Simulation summary

Compound & Space group & System & Method & Remark & Result & lab value \\
\hline
ordered In$_{0.5}$Al$_{0.5}$Sb & P-4m2, no. 115 & at a pressure of 8 GPa & DFT (PBE) & - & calculated band gap 0.73 eV & - \\
Ta-W-Co compound TaWCo$_6$ & P-6m2, no. 187 & biaxially strained by +2% in the (10-10) plane & DFT (PBE) & - & unit-cell parameter c 4.207 Å; D$_{calc}$ 12.35 g/cc; average distance from each atom to its closest neighbor 2.485 Å; shortest Ta nearest-neighbour distance 2.549 Å; longest Ta–X distance (X = first-shell neighbor) 2.621 Å; strain perpendicular to the (10-10) plane -1.402 % & - \\
barium cadmium sulfide BaCd$_2$S$_3$ & Cmmm, no. 65 & at a pressure of 4 GPa & DFT-LDA & - & calculated band gap 0.00 eV & - \\
face-centered cubic Ti & - & +0.8% uniaxial strain parallel to [110] & GFN1-xTB (tight binding) & - & strain energy E$_s$ 0.762 meV atom⁻¹; stress along the uniaxial loading direction (positive for tension) 1.333 GPa & - \\
ZrRu$_6$Ge$_3$Si$_3$ & P-6m2, no. 187 & - & DFT (PBE) & - & E$_f$ -0.27 eV/atom & - \\
Sr$_2$HfGeO$_6$ & Fm-3m, no. 225 & - & DFT (PBE) & - & D$_{calc}$ 6.807 g/cc; average distance from each atom to its closest neighbor 2.117 Å; unit-cell parameter a 7.988 Å; average distance from the Ge site to its 6 nearest neighbors 1.921 Å & - \\
cubic KMnF$_3$ & - & - & r2SCAN meta-GGA & - & calculated band gap 3.31 eV & - \\
K$_2$YTe$_2$F & Cmmm, no. 65 & - & DFT (PBEsol) & - & D$_{calc}$ 4.013 g/cc; average distance from each atom to its closest neighbor 2.808 Å; unit-cell parameter a 8.630 Å; b-axis length 9.012 Å; unit-cell parameter c 4.696 Å; average distance from the K site to its 6 nearest neighbors 3.186 Å & - \\
indium gallium aluminum nitride In$_3$GaAl$_2$N$_6$ & P3m1, no. 156 & - & PET-OMAD-S (machine-learned potential) & - & shear modulus (VRH average) 67.46 GPa; Young's modulus (Voigt–Reuss–Hill average) 176.8 GPa; elastic stiffness c11 256.8 GPa; elastic stiffness c12 103.8 GPa; elastic stiffness c13 89.03 GPa; elastic stiffness c33 328.9 GPa & - \\
cesium lithium indium iodide Cs$_2$LiInI$_6$ & P4/mmm, no. 123 & - & revPBE+D3(BJ) & - & atomic volume 42.6 Å3/atom & - \\
ZrNbCN & R3m, no. 160 & biaxially strained by +1% in the (0001) plane & DFT (PBE) & - & atomic volume 12.0 Å3/atom & - \\
ordered Ga$_{0.75}$Al$_{0.25}$N & P3m1, no. 156 & -2.25% uniaxial strain parallel to [0001] & HSE06@PBE & - & calculated lowest direct bandgap 3.538 eV & Ga0.75Al0.25N (alloy, P63mc): band gap = 3.95 eV (film, 106 nm, 300 K, spectroscopic ellipsometry) \\
CdMnSSe & R3m, no. 160 & biaxially strained by +2% in the (0001) plane & SevenNet-0 (machine-learned potential) & - & atomic volume 21.2 Å3/atom & - \\
ordered In$_{0.5}$Ga$_{0.5}$AlO$_3$ & Cm, no. 8 & +1% uniaxial strain parallel to [001] & HSE06@PBE & - & calculated lowest direct bandgap 4.514 eV & - \\
SnGeSi & P3m1 & - & DFT (PBEsol) & doubtful: it includes the strain energy of another functional's geometry & E$_f$ 0.12 eV/atom & - \\
Cr3Si-type Ti$_3$Hg & - & - & r2SCAN meta-GGA & - & electronic density of states near the Fermi level (within about 0.2 eV) 0.754 states/eV per atom & - \\
ordered W$_{0.5}$Mo$_{0.5}$Te$_2$ & - & 2D sheet, +2% equibiaxial in-plane strain & DFT (PBEsol) & - & strain energy E$_s$ 8.795 meV atom⁻¹; average in-plane stress (tensile positive) 2.057 N/m & - \\
calcium cadmium chloride CaCdCl$_4$ & - & 2D sheet, with the lattice vectors of CaZnCl$_4$ & DFT (PBEsol) & without LO-TO splitting & top zone-centre optical mode 306 1/cm & - \\
zinc fluoride ZnF$_2$ & Fm-3m, no. 225 & - & HSE06+SOC & - & calculated lowest direct bandgap 6.535 eV & ZnF2 (P42/mnm): band gap = 7.0 eV \\
InLiO & C2/m & - & DFT (PBE) & - & atomic volume 16.9 Å3/atom & - \\
In$_6$PAs$_3$Sb$_2$ & P3m1, no. 156 & biaxially strained by +2.4% in the (0001) plane & r2SCAN meta-GGA & - & atomic volume 24.8 Å3/atom & - \\
titanium aluminum boride Ti$_3$AlB & Pm-3m, no. 221 & -3.6% axial strain along [110] at fixed cross-section & DFT (PBE) & - & average distance from each atom to its closest neighbor 2.267 Å; shortest Ti nearest-neighbour distance 2.097 Å; longest Ti–X distance (X = first-shell neighbor) 2.135 Å & - \\
Cs5Sr2Bi3 & I4/mmm & - & HSE06 hybrid DFT & - & calculated lowest direct bandgap 0.379 eV & - \\
NaCaLaBr6 & P312 & - & DFT (PBEsol) & - & E$_f$ -2.03 eV/atom & - \\
SiO$_2$ & Fd-3m, no. 227 & biaxially strained by +1% in the (110) plane & r2SCAN meta-GGA & - & calculated lowest direct bandgap 5.887 eV & unstrained SiO2 (P42/mnm): optical gap = 8.75 eV (single crystal, 290 K, optical absorption threshold) \\
Ru & Fm-3m & - & r2SCAN+rVV10 & - & bulk elastic modulus 343 GPa & Ru (P63/mmc): bulk modulus = 310.6 GPa (single crystal, 298 K, Reuss value from single-crystal elastic constants) \\
ordered Si$_{0.1}$Ge$_{0.9}$ & Imm2, no. 44 & - & PET-OMat-S (machine-learned potential) & - & E$_f$ 0.01 eV/atom & - \\
Bi$_2$SeTe$_2$ & - & 2D sheet & HSE06@PBE & doubtful & IP 6.19 eV & - \\
ZrP$_2$S$_6$ & Fdd2, no. 43 & biaxially strained by -2.4% in the (100) plane & DFT (PBEsol) & - & unit-cell parameter a 8.113 Å; b-axis length 11.25 Å; unit-cell parameter c 21.32 Å; D$_{calc}$ 2.359 g/cc; average distance from each atom to its closest neighbor 2.081 Å; shortest Zr nearest-neighbour distance 2.537 Å & - \\
ordered CsPbCl$_{1.5}$I$_{0.5}$Br & Pmm2, no. 25 & biaxially strained by +2% in the (001) plane & PET-MAD-S 1.6 (machine-learned potential) & - & strain energy E$_s$ 4.327 meV atom⁻¹; average in-plane stress (tensile positive) 0.836 GPa & - \\
ordered Mg$_2$Ge$_{0.5}$Si$_{0.5}$O$_4$ & C2/m, no. 12 & with the lattice vectors of Mg$_4$SnSiO$_8$ & DFT (PBE) & - & static dielectric constant ε$_0$ 17.2 & - \\
niobium vanadium molybdenum sulfide NbV$_2$MoS$_6$ & R3, no. 146 & - & PW91 & - & net magnetic moment μ 0.09 μ_B/atom & - \\